Task: estimate the GGA-PBEsol result for Pt2AuAg (P2/m) (-1.5% biaxial strain in the (001) plane).
Answer: lattice parameter along the a axis 4.761 Å, unit-cell parameter b 2.743 Å, length of lattice vector c 5.012 Å, crystal density 18.61 g/cm³, average distance from each atom to its closest neighbor 2.743 Å and shortest bond length from Au to its first coordination sphere 2.743 Å

Q: What does GGA-PBEsol give for Pb6SnS7 (R-3)?
A: The lattice parameter along the a axis is 11.01 Å, the length of lattice vector c is 10.17 Å, the crystal density is 7.407 g/cm³ and the average distance from each atom to its closest neighbor is 2.916 Å.

Q: What does rVV10 give for MoPt₂S₈Sn (Cm)?
A: The lattice parameter along the a axis is 23.01 Å, the unit-cell parameter b is 3.578 Å, the length of lattice vector c is 6.268 Å, the crystal density is 5.744 g/cm³, the average distance from each atom to its closest neighbor is 2.440 Å and the β angle of the conventional unit cell is 105.2 degrees.

Task: estimate the GGA-PBE result for MgZnW2O8 (P2).
Answer: lattice parameter along the a axis 4.738 Å, unit-cell parameter b 5.780 Å, length of lattice vector c 4.982 Å, crystal density 7.124 g/cm³, average distance from each atom to its closest neighbor 1.893 Å and β angle of the conventional unit cell 90.64 degrees

Q: What does PBE+D3(BJ) give for BrLiNV (P-6m2) (P = 4 GPa)?
A: The lattice parameter along the a axis is 2.988 Å, the length of lattice vector c is 12.18 Å, the crystal density is 5.355 g/cm³ and the average distance from each atom to its closest neighbor is 2.176 Å.

Task: estimate the PBE+U result for CsLaO₇V₂ (P4/mmm).
Answer: lattice parameter along the a axis 3.772 Å and length of lattice vector c 11.07 Å

Task: estimate the GGA-PBE result for Ba₂Hf₃O₉Pb (P4/mmm).
Answer: lattice parameter along the a axis 4.186 Å, length of lattice vector c 12.55 Å, crystal density 8.769 g/cm³, average distance from each atom to its closest neighbor 2.260 Å, shortest bond length from Pb to its first coordination sphere 2.943 Å and longest Pb bond length in the first coordination shell 2.960 Å

Task: estimate the LDA result for Mo3Ag (P2/m).
Answer: lattice parameter along the a axis 5.286 Å, unit-cell parameter b 4.364 Å, length of lattice vector c 5.468 Å, crystal density 10.76 g/cm³, average distance from each atom to its closest neighbor 2.595 Å and β angle of the conventional unit cell 104.6 degrees

Q: What does rev-vdW-DF2 give for Pb₄Se₄SnTe (R3m) (biaxially strained by -2.25% in the (0001) plane)?
A: The lattice parameter along the a axis is 4.292 Å, the length of lattice vector c is 55.05 Å, the crystal density is 7.891 g/cm³, the average distance from each atom to its closest neighbor is 3.057 Å, the shortest bond length from Pb to its first coordination sphere is 3.057 Å and the longest Pb bond length in the first coordination shell is 3.211 Å.

Q: What does r2SCAN+D3(BJ) give for LiCH₃O₃ (Pna2₁)?
A: The lattice parameter along the a axis is 9.895 Å, the length of lattice vector c is 4.779 Å, the crystal density is 1.576 g/cm³, the average distance from each atom to its closest neighbor is 1.197 Å, the shortest bond length from O to its first coordination sphere is 0.980 Å and the longest O bond length in the first coordination shell is 1.257 Å.
Experiment gives LiCH3O3 (Pna21) a = 9.989, b = 6.504, c = 4.856 Å (X-ray diffraction, on the paper's own axes).

Task: estimate the r²SCAN result for Li₂N₂Th (P-3) (P = 6 GPa).
Answer: lattice parameter along the a axis 6.323 Å, length of lattice vector c 5.390 Å, crystal density 7.314 g/cm³ and average distance from each atom to its closest neighbor 2.060 Å
Experiment gives Li2N2Th (P-3) at ambient pressure a = 6.398, c = 5.547 Å and a density of 6.98 g/cm³ (X-ray density).

Task: estimate the GGA-PBEsol result for MgZnSe2 (Pmn21).
Answer: lattice parameter along the a axis 4.080 Å, unit-cell parameter b 7.147 Å, length of lattice vector c 6.651 Å, crystal density 4.240 g/cm³ and average distance from each atom to its closest neighbor 2.473 Å

Task: estimate the r²SCAN result for Y3Pd4 (R-3) (+3% uniaxial strain along [0001]).
Answer: lattice parameter along the a axis 13.07 Å, length of lattice vector c 5.905 Å, crystal density 7.895 g/cm³, average distance from each atom to its closest neighbor 2.852 Å, shortest bond length from Y to its first coordination sphere 2.841 Å and longest Y bond length in the first coordination shell 3.467 Å

Q: What does GGA-PBEsol give for AlTiW (P-6m2)?
A: The lattice parameter along the a axis is 4.497 Å, the length of lattice vector c is 2.666 Å, the crystal density is 9.202 g/cm³ and the average distance from each atom to its closest neighbor is 2.619 Å.

Q: What does GGA-PBEsol give for HfO₆SnZn₂ (P2₁/c) (biaxially strained by +3% in the (010) plane)?
A: The lattice parameter along the a axis is 5.466 Å, the unit-cell parameter b is 5.227 Å, the length of lattice vector c is 9.717 Å, the crystal density is 7.562 g/cm³, the average distance from each atom to its closest neighbor is 2.035 Å and the shortest bond length from Sn to its first coordination sphere is 2.039 Å.

Task: estimate the GGA-PBEsol result for ordered InSb₀.₂₅As₀.₇₅ (P3m1) (biaxially strained by +0.8% in the (0001) plane).
Answer: lattice parameter along the a axis 4.409 Å, length of lattice vector c 14.32 Å, crystal density 5.552 g/cm³, average distance from each atom to its closest neighbor 2.666 Å, shortest bond length from Sb to its first coordination sphere 2.767 Å and longest Sb bond length in the first coordination shell 2.830 Å